Calculated properties

Hf3ZrS8 (P-3m1), sheet, 2 layers
functional: PBE0@PBE
calculated lowest direct bandgap: 2.687 eV

2H ε-GaSe, free-standing 2D crystal, 1-layer-thick film
functional: PBE+D3(BJ)
calculated lowest direct bandgap: 2.139 eV
measured: bulk GaSe (ε, P-6m2): smallest direct gap 2.03 eV (single crystal, optical absorption)

MgTe(110) (#225), 8.4 Å thick
functional: PBEsol+D3(BJ)
calculated lowest direct bandgap: 0.945 eV
measured: bulk MgTe (F-43m): band gap 3.6 eV

MgSnN2(11-20) (#160), 3.4 Å thick
functional: PBE+D3(BJ)
calculated lowest direct bandgap: 1.345 eV
measured: bulk MgSnN2 (alloy, Fm-3m): band gap 2.3 eV

CuPt-ordered Ga2PAs(11-20), 5.9 Å thick
functional: LDA
calculated lowest direct bandgap: 0.482 eV
measured: GaP0.5As0.5 (alloy, F-43m): smallest direct gap 2.04 eV (polycrystal, 1e+17 carriers per cm³, 300 K, electroreflectance)

HfTiO4(010) (#11), 7.3 Å thick
functional: PBE
remark: doubtful: the cells may differ in a second way, such as a distortion that only some of them made, so their differences needn't come from the stated change
calculated lowest direct bandgap: 3.528 eV

InGaSb2, film, in (11-20) orientation,, t ≈ 9 Å, outermost Sb atoms replaced with P
functional: HSE06@PBE
calculated lowest direct bandgap: 1.604 eV

BaTe, film, in (110) orientation,, thickness ≈ 10 Å
functional: PW91
calculated lowest direct bandgap: 1.758 eV